{"compound": "isoferroplatinum (Pt3Fe)", "method": "RPBE", "remark": "not the ground state", "density of states N(E) averaged over approximately EF ± 0.2 eV [states/eV per atom]": 0.942, "Fermi-surface average of vF [10⁵ m/s]": 3.549, "spin polarization P close to the Fermi level [%]": -29.29, "maximum atom-resolved spin moment [μB]": 3.488, "experiment": "ordered moment = 3.3 μB (Cu3Au type, for Fe, atomically ordered, neutron diffraction)"}
{"compound": "AlB2-type TaB2", "space_group": "P6/mmm", "method": "r2SCAN+rVV10", "density of states N(E) averaged over approximately EF ± 0.2 eV [states/eV per atom]": 0.315, "Fermi-surface average of vF [10⁵ m/s]": 9.141, "G_Hill [GPa]": 205.8, "modulus of elasticity (Hill average) [GPa]": 508.2, "elastic stiffness coefficient c11 [GPa]": 621.3, "elastic stiffness coefficient c12 [GPa]": 163.6, "experiment": "shear modulus = 228 GPa (powder), Young's modulus = 550 GPa"}
{"compound": "BiVSe4", "space_group": "Cmmm", "system": "on the lattice of BiNbSe4", "method": "revPBE", "density of states N(E) averaged over approximately EF ± 0.2 eV [states/eV per atom]": 0.741, "spin polarization P close to the Fermi level [%]": 49.68, "maximum atom-resolved spin moment [μB]": 1.084}
{"compound": "NiTe (nickel(II) telluride)", "system": "2D form, +2.4% biaxial strain in its plane", "method": "RPBE", "density of states N(E) averaged over approximately EF ± 0.2 eV [states/eV per atom]": 0.918}
{"compound": "monoclinic Ti-Ta-Nb-Ru compound TiTaNb3Ru5", "space_group": "Pm", "method": "PBEsol", "density of states N(E) averaged over approximately EF ± 0.2 eV [states/eV per atom]": 0.562}
{"compound": "η-Cu2In", "system": "at 5 GPa", "method": "r2SCAN", "density of states N(E) averaged over approximately EF ± 0.2 eV [states/eV per atom]": 0.179}
{"compound": "trigonal GaAlNSb", "space_group": "P3m1", "method": "LAK", "remark": "doubtful", "density of states N(E) averaged over approximately EF ± 0.2 eV [states/eV per atom]": 0.246}
{"compound": "orthorhombic gold tin antimonide (AuSn2Sb2)", "space_group": "Aea2", "method": "PBEsol+D3(BJ)", "remark": "doubtful", "density of states N(E) averaged over approximately EF ± 0.2 eV [states/eV per atom]": 0.482}